First-principles data

| compound | symmetry | system | theory | remark | theoretical smallest direct gap [eV] | measured |
|---|---|---|---|---|---|---|
| Cd2PCl | P3m1 | (11-20) surface, 8.6 Å film | r2SCAN meta-GGA | - | 1.216 | - |
| monoclinic BiSb3Se3Te3 | Cm, no. 8 | 2D form, 1 layer | PBE0@PBE | - | 1.919 | - |
| (11-20)-oriented trigonal AlScN2 surface | P3m1, no. 156 | 5.0 Å film | WC | - | 1.895 | - |
| 2H-WSSe | - | 2D form, 4 layers | r2SCAN+D3(BJ) | doubtful: the gap is so narrow that the bands may be crossed or inverted | 0.187 | WSSe (alloy, P63/mmc): optical gap = 1.77 eV (1 layer, micro-photoluminescence peak) |
| strontium fluoride (SrF2) | - | (111) slab, about 10 Å thick | HSE06 hybrid DFT | - | 8.317 | - |
| (10-10)-oriented hexagonal CdPbSSe surface | P6_3mc, no. 186 | 3.6 Å film | HSE06@PBE | - | 2.430 | - |
| BN | P-6m2 | sheet, 4 layers | HSE06 hybrid DFT | - | 5.842 | BN (hexagonal (h-BN), P63/mmc): smallest direct gap = 6.45 eV (film, doped, 300 K, photocurrent excitation spectroscopy) |
| PbZrBr6 | P312 | sheet, 1 layer | HSE06@PBE | - | 4.030 | - |
| lithium fluoride (LiF) | - | - | HSE06@PBE | - | 11.42 | band gap = 14.2 eV |
| (11-20)-oriented rhombohedral Sn2GeSi surface | R3m, no. 160 | 6.4 Å film, hydrogen-capped | DFT (PBEsol) | - | 1.246 | - |
| (110)-oriented orthorhombic In2NP surface | Pmc2_1, no. 26 | 13.3 Å film | r2SCAN+D4 | - | 0.808 | - |
| (11-20)-oriented rhombohedral AlLiPI surface | R3m, no. 160 | 6.3 Å film | DFT-LDA | doubtful: the cells may differ in a second way, such as a distortion that only some of them made, so their differences needn't come from the stated change | 1.383 | - |
| (11-20)-oriented rhombohedral GaAlSbBi surface | R3m, no. 160 | 4.5 Å film | DFT (PBEsol) | - | 1.242 | - |
| monoclinic Al4GaAs5 | Cm, no. 8 | - | DFT (PBE) | - | 1.655 | - |
| (10-10)-oriented trigonal Al3Ga3As2PSb3 surface | P31m, no. 157 | 6.3 Å film | DFT (PBE) | - | 0.825 | - |
| (11-20)-oriented trigonal ZnMgSe2 surface | P3m1, no. 156 | 4.1 Å film | HSE06@PBE | - | 3.808 | - |
| rhombohedral calcium chloride (CaCl2) | R-3m, no. 166 | 2D form, 1 layer | DFT-LDA | - | 5.878 | bulk CaCl2 (Pnnm): band gap = 10.5 eV (single crystal, XPS and quantum yield) |
| monoclinic SnSSe | Cm, no. 8 | - | HSE06 hybrid DFT | - | 1.531 | - |
| orthorhombic SnGeSeTe | Pmc2_1, no. 26 | - | rVV10 | - | 0.586 | - |
| ZrO2 | P42/nmc | (100) surface, 7.2 Å film | HSE06 hybrid DFT | - | 5.146 | ZrO2 (tetragonal, P42/nmc): smallest direct gap = 5.87 eV (film, nanostructure, 5 nm layers in Al2O3 nanolaminate, Al2O3 absorption subtracted, optical transmission and reflection) |
| rock-salt YN | Fm-3m | (110) surface, 3.4 Å film | DFT (PBEsol) | - | 0.847 | bulk YN (Fm-3m): smallest direct gap = 1.45 eV (powder, optical absorption edge) |
| Bi2Sb2SeTe5 | Pm | sheet, 1 layer | DFT-LDA | - | 1.016 | - |
| monoclinic BiSb3Se2Te4 | Pm, no. 6 | 2D form, 2 layers | HSE06@PBE | - | 0.713 | - |
| (100)-oriented matlockite-type SrFBr surface | - | 6.3 Å film | HSE06@PBE | - | 4.924 | - |